DFT results

Formula	Space group	System	Method	Result	experiment
CsBS2	No. 71	-	r2SCAN	calculated Eg 2.93 eV	-
GaAuHf	No. 189	constrained to the HfRhGa lattice	PBEsol	density of states within about 0.2 eV of the Fermi energy 0.548 states/eV per atom; Voigt–Reuss–Hill shear modulus 55.11 GPa; VRH Young's modulus 152.1 GPa; C11 303.5 GPa; C12 182.8 GPa; C13 194.7 GPa	-
MoMgN2	No. 194	-0.5% strain applied along the [11-20] axis	LDA	volume per atom 9.3 Å^3/atom	unstrained MoMgN2 (P63/mmc): volume = 9.68 Å³/atom (298 K, diffraction)
AlSc4AgSe8	No. 111	-	r2SCAN	electron effective mass m* 2.94 m0	-